Calculations on tetragonal ZnSn3O4 (space group P4mm, no. 99) (external pressure of 0.5 GPa) with HSE06@PBE yield a calculated band gap of 1.57 eV.
With HSE06 hybrid DFT, we obtain for hexagonal ordered Ge0.25Si0.75 (space group P-6m2, no. 187) (under biaxial strain of +1.5% in the (11-20) plane) a calculated band gap of 0.83 eV.
Calculations on hexagonal molybdenum phosphide (external pressure of 10 GPa) with DFT (PBE) yield a calculated band gap of 0.00 eV. In the lab, MoP (P-6m2) at ambient pressure shows a band gap of 0 eV (a metal, no gap).
With DFT (PBE), we obtain for trigonal EuSiSb2 (space group P3m1, no. 156) a calculated band gap of 0.00 eV.